First-principles data

monoclinic CoPd2Ni3 (C2) by EAM (force field) → V/N 12.5 Å³/atom
hexagonal WMoTe4 (P-6m2) by r2SCAN+rVV10 (remark: doubtful: it includes the strain energy of another functional's geometry) → formation enthalpy -0.18 eV atom⁻¹
monoclinic ZrO2 (P21/c) by PET-OMat-S (machine-learned potential) → V/N 12.0 Å³/atom [measured: volume 11.74 Å³/atom (diffraction)]
baddeleyite-type TiO2 by PBEsol → V/N 9.6 Å³/atom [measured: volume 8.68 Å³/atom (diffraction)]
GeMnO3 ilmenite by PBEsol (remark: not the ground state) → maximum site-projected spin moment 4.439 Bohr magnetons [measured: ordered moment 4.6 μB (for Mn, 4.2 K, time-of-flight neutron powder diffraction)]
MnFeNi (Fmm2) by PBEsol → net magnetic moment μ 0.00 μB per atom
tetragonal Sr2RuHfO6 (P4/mmm) by PBE → V/N 13.4 Å³/atom
rhombohedral Mn2ZrTiO6 (R3) by PBE+U → CBM effective mass 2.62 m_e
triclinic Hf2ZrSn3N8 (P1) by r2SCAN+D3(BJ)-ATM (remark: doubtful) → m_h* (harmonic average over directions) 2.826 m_e
D019 Ti3Sn (P63/mmc) by PW91 → theoretical band-gap energy 0.00 eV
D019 Ti3Ga (P63/mmc), +1.5% biaxial strain in the (0001) plane by PBEsol → V/N 16.0 Å³/atom [measured: unstrained Ti3Ga (P63/mmc): volume 16.54 Å³/atom (diffraction)]
orthorhombic NbCd (Pmma), -0.5% equibiaxial strain in (001) by r2SCAN → near-Fermi-level density of states (DOS, window half-width ≈ 0.2 eV) 0.713 states/eV per atom, average Fermi velocity 4.145 10⁵ m/s, elastic strain energy 0.970 meV per atom, ⟨σ_∥⟩ (tension positive) -1.294 GPa
BaGe (Cmcm), +1% uniaxial strain along [100] by PBE → theoretical band-gap energy 0.00 eV
MnFe2Si (Fm-3m), +2.4% uniaxial strain along [111] by RPBE → theoretical band-gap energy 0.00 eV
LaYAl2O6 (I-42m), +3% biaxial strain in the (100) plane by PBE0@PBE → theoretical band-gap energy 5.87 eV
In2GeSiO7 (Cm), -3% uniaxial strain along [100], other dimensions held by PBEsol → m_h* (harmonic average over directions) 1.950 m_e, applied uniaxial stress (σ > 0 for tension) -5.471 GPa
rhombohedral double perovskite Ba2BiSbO6 by HSE06@PBE (remark: doubtful: the step to a band edge, which was taken from another method's bands, may not hold here) → theoretical minimum direct energy gap 4.144 eV
Li2CaSi2O6 (R-3) by MACE-MPA-0 (machine-learned potential) → Hill-averaged shear modulus G_H 12.70 GPa, polycrystalline Young's modulus (Hill) 34.09 GPa, single-crystal elastic constant C11 121.3 GPa, single-crystal elastic constant C12 47.44 GPa, single-crystal elastic constant C13 2.16 GPa, single-crystal elastic constant C33 41.44 GPa
monoclinic YInAlN3 (C2/m) by PBE (remark: doubtful: it includes the strain energy of another functional's geometry) → formation enthalpy -0.84 eV atom⁻¹
orthorhombic Mn3Fe5 (Cmm2) by MEAM (force field) → Hill-averaged shear modulus G_H 69.36 GPa, polycrystalline Young's modulus (Hill) 181.8 GPa
Au4InAgSn6 (P3m1) by rSCAN → near-Fermi-level density of states (DOS, window half-width ≈ 0.4 eV) 0.407 states/eV per atom
tetragonal Hg5SSe4 (I-4m2) by PBEsol → formation enthalpy -0.19 eV atom⁻¹
rhombohedral LiCa3MgB3N6 (R-3m), +1.2% equibiaxial strain in (0001) by r2SCAN → ε(0) 16.7
orthorhombic CeNO4 (Cmcm), uniaxially strained by -1.5% along [100] by PBE → V/N 16.9 Å³/atom